Simulation summary

| Compound | Symmetry | Case | Theory | Remark | Result | lab value |
|---|---|---|---|---|---|---|
| monoclinic In₄Ga₃AlN₈ | #6 | biaxial ε∥ = -2%, (001) plane | GFN1-xTB (tight binding) | - | volume 14.5 Å³ per atom | - |
| YSc2In2N5 | Imm2 | - | AM05 | doubtful | direction-averaged hole mass mh (harmonic mean) 0.366 m_e | - |
| T-phase BiFeO₃ | - | biaxial ε∥ = +1.6%, (001) plane | rev-vdW-DF2 | - | maximum local spin moment 3.671 μ_B; energy relative to the unstrained structure 3.857 meV per atom; average in-plane stress (σxx + σyy)/2 (tensile > 0) 2.990 GPa | unstrained BiFeO3 (R3c): ordered moment 3.8 μB (for Fe, approximate) |
| trigonal WMoTa₂S₈ | #156 | biaxial ε∥ = -0.5%, (0001) plane | PBE+D3(BJ) | - | volume 17.9 Å³ per atom | - |
| ZnSiP2 | Ama2 | - | r²SCAN | - | heat of formation -0.33 eV/atom | ZnSiP2 (I-42d): formation enthalpy -123.9 kJ/mol |
| RbVBr3 | P63/mmc | - | r²SCAN | doubtful | direction-averaged hole mass mh (harmonic mean) 3.445 m_e | - |
| rhombohedral Li₄PdCdIn₂ | #160 | - | GGA-PBE | - | lattice parameter along the a axis 4.647 Å; c 22.98 Å; theoretical density 5.520 g/cc; average nearest-neighbour interatomic distance 2.767 Å | - |
| hexagonal Be₅Zr | #191 | - | PET-OMAD-S (machine-learned potential) | - | C44 145.6 GPa; Voigt-Reuss-Hill Poisson ratio ν_VRH 0.165; polycrystalline P-wave velocity 8.136 km s⁻¹; vt (polycrystal) 5.156 km s⁻¹; Debye temperature from elastic constants 777.4 K | - |
| PbCl2-type BaCl₂ | - | - | GGA-PBEsol | - | volume 28.3 Å³ per atom | volume 29.24 Å³/atom (diffraction) |
| rock-salt MgS | - | - | GGA-PBEsol | - | G_VRH 54.97 GPa; VRH Young's modulus 133.8 GPa; C11 153.6 GPa; C12 41.36 GPa; C44 54.23 GPa | - |
| rhombohedral ScInN₂ | #166 | -2.25% strain applied along the [0001] axis | GGA-PBEsol | - | lattice parameter along the a axis 3.264 Å; c 15.20 Å; theoretical density 6.668 g/cc; average nearest-neighbour interatomic distance 2.253 Å; d_min(N–first shell) 2.234 Å; longest N–neighbour distance in the first coordination sphere 2.310 Å | - |
| hexagonal ZrCo₃B₂ | #191 | - | r²SCAN | - | density of states within about 0.2 eV of the Fermi energy 0.472 states/eV per atom | - |
| MgCdTe2 | P3m1 | - | r²SCAN | - | volume 34.5 Å³ per atom | - |
| tetragonal AgV₂Sb₃ | #115 | - | GGA-PBE | - | magnetization M 0.30 μ_B/atom | - |
| monoclinic Ge₃Si₃N₈ | #5 | biaxial ε∥ = +2%, (010) plane | GGA-PBE | - | volume 10.9 Å³ per atom | - |
| AsSbSeTe2 | C2/m | - | PBE+D3(BJ) | - | heat of formation -0.11 eV/atom | - |
| tetragonal La₂HgGeO₆ | #123 | - | GGA-PBEsol | - | heat of formation -1.98 eV/atom | - |
| rhombohedral In₄TeSeS₂ | #160 | - | SevenNet-0+D3(BJ) (machine-learned potential) | without LO-TO splitting | highest optical phonon frequency at Γ 257 1/cm | - |
| KCl | - | 1 GPa | r²SCAN | - | Tm 1142 K | KCl (Fm-3m) at ambient pressure: melting point 1044 K (CRC Handbook value) |
| In₂SeS | - | isolated sheet, +4.8% uniaxial strain along the shortest lattice vector, other dimensions fixed | HSE06@PBE | - | calculated minimum direct band gap 1.895 eV | - |
| monoclinic PtNiO₄ | #12 | biaxial ε∥ = -2%, (100) plane | rev-vdW-DF2 | - | energy relative to the unstrained structure 10.92 meV per atom; average in-plane stress (σxx + σyy)/2 (tensile > 0) -8.204 GPa | - |
| Li2FeNiO4 | I-4m2 | +1.6% biaxial strain in the (110) plane | GGA-PBEsol | - | lattice parameter along the a axis 4.022 Å; c 8.252 Å; theoretical density 4.789 g/cc; average nearest-neighbour interatomic distance 1.923 Å; d_min(Li–first shell) 2.017 Å; longest Li–neighbour distance in the first coordination sphere 2.254 Å | - |
| H3TeCCl3 | P21/c | - | r2SCAN+D3(BJ) | - | calculated minimum direct band gap 3.413 eV | - |
| monoclinic ZnSnO₂ | #11 | 9 GPa | PBE+D3(BJ) | - | lattice parameter along the a axis 4.620 Å; length of lattice vector b 3.253 Å; c 7.104 Å; theoretical density 6.759 g/cc; average nearest-neighbour interatomic distance 2.034 Å; average distance from the Zn site to its 4 nearest neighbors 2.035 Å | - |